First-principles data

DFT-LDA gives 1T-TiSe2 in P-3m1 (-1.6% biaxial strain in the (0001) plane) (remark: without LO-TO splitting) a top zone-centre optical mode of 317 cm⁻¹.
GGA-PBEsol gives orthorhombic Y3TaO7 in C222_1 (-3% biaxial strain in the (001) plane) (remark: doubtful) a me* of 1.67 m₀.
GGA-PBEsol predicts that orthorhombic PtIrGe2 in Pmc2_1 (-1.6% biaxial strain in the (001) plane) has a DOS within ~0.2 eV of EF of 0.178 states/eV per atom, an elastic strain energy of 7.571 meV atom⁻¹ and a ⟨σ∥⟩ (tension positive) of -4.711 GPa.
non-SCC DFTB (tight binding) predicts that w-boron nitride in P6_3mc (-1% uniaxial strain along [11-20]) has a cell volume per atom of 6.3 Å3/atom. In the lab, unstrained BN (F-43m) shows a volume of 5.91 Å³/atom (diffraction).
PET-OMat-S+D3(BJ) (machine-learned potential) predicts that HfPtS4 in P3m1 has a C44 of 11.82 GPa and a ν_VRH of 0.245.
GGA-PBE predicts that monoclinic indium niobate in P2_1/c has an E_form of -2.10 eV atom⁻¹.
PET-OMAD-S (machine-learned potential) gives ScInAlN3 in P3m1 (-1% biaxial strain in the (0001) plane) a cell volume per atom of 10.5 Å3/atom.
GGA-PBEsol gives stannite copper manganese tin selenide in I-42m (+5.4% shear strain between [001] and [100]) a net magnetization of 0.59 μB per atom.
HSE06 hybrid DFT gives Na6PBi in R-3m (+2.4% biaxial strain in the (0001) plane) a computed electronic band gap of 0.40 eV.
MACE-MPA-0 (machine-learned potential) gives tetragonal ordered Hf0.5Zr0.25Ti0.25Se2 in P-42m an E_form of -1.00 eV atom⁻¹.
AM05 predicts that orthorhombic ordered Sn0.5Ge0.5O2 in Cmmm (+0.5% uniaxial strain along [100]) (remark: without LO-TO splitting) has a top zone-centre optical mode of 753 cm⁻¹.
GGA-PBEsol gives tetragonal ordered Cd0.5Zn0.5Se in P-4m2 a structural energy difference relative to the P3m1 form of -14.76 meV atom⁻¹.
GGA-PBE gives orthorhombic RhIrO4 in Cmmm (-1% biaxial strain in the (100) plane) a distance from iridium to the furthest atom in its first coordination sphere of 1.982 Å and a strain component in the direction normal to (100) of 0.496 %.
GGA-PBE predicts that Au2BiAsO8 in C2 (+2% uniaxial strain along [100]) (remark: doubtful) has a directionally averaged hole effective mass (harmonic mean) of 4.149 m₀.
SevenNet-l3i5 (machine-learned potential) gives hexagonal Li2AuAgZn2 in P-6m2 a lowest zone-centre optic mode frequency (negative when imaginary) of -35.90 cm⁻¹.
GGA-PBE predicts that fcc iron (remark: doubtful) has a bulk elastic modulus of 212 GPa. Experimentally, it has a bulk modulus of 127 GPa (fcc, zero-pressure value from linear pressure fit, synchrotron X-ray diffraction).
revPBE+D3(BJ) predicts that CdI2-type tin diselenide (-1.5% uniaxial strain along [1-100]) has a lowest zone-centre optic mode frequency (negative when imaginary) of 133.3 cm⁻¹.
WC gives full-Heusler MnCo2Ga a computed electronic band gap of 0.00 eV. Measurements on MnCo2Ga (Fm-3m) find a band gap of 0 eV (L2_1 full Heusler, metallic, no gap).
r2SCAN meta-GGA gives orthorhombic Ga3PAs2 in Imm2 a directionally averaged hole effective mass (harmonic mean) of 0.158 m₀.
GGA-PBEsol gives orthorhombic W3Mn3B4 in Amm2 (+3% uniaxial strain along [001], other dimensions held) a DOS within ~0.2 eV of EF of 0.564 states/eV per atom, a spin polarization near the Fermi level of 14.42 %, a maximum spin magnetic moment on a single atom of 1.976 μB, an elastic strain energy of 13.47 meV atom⁻¹ and a uniaxial stress (tension positive) of 13.99 GPa.
PBE0@PBE gives LiAgClBr in P4/mmm (-1.2% biaxial strain in the (100) plane) a computed direct gap Eg,dir of 5.098 eV.
GGA-PBEsol predicts that Ge2Sb2Te5 in Cm (-3% biaxial strain in the (001) plane) has a cell length a of 12.95 Å, a b lattice parameter of 5.830 Å, a unit cell dimension c of 9.274 Å, a density ρ of 6.637 g cm⁻³, an avg. NN distance rNN of 2.835 Å and a minimum first-shell coordination distance d_min of Ge of 2.742 Å. Experiment gives unstrained Ge2Sb2Te5 (phase not stated) a density of 6.15 g/cm³ (approximate).
GGA-PBE gives YAlO3 in Pnma (remark: doubtful) a structural energy difference relative to the Pm-3m form of -149.0 meV atom⁻¹.
SevenNet-l3i5 (machine-learned potential) predicts that cubic VFe3N in Pm-3m has a lowest zone-centre optic mode frequency (negative when imaginary) of -123.7 cm⁻¹.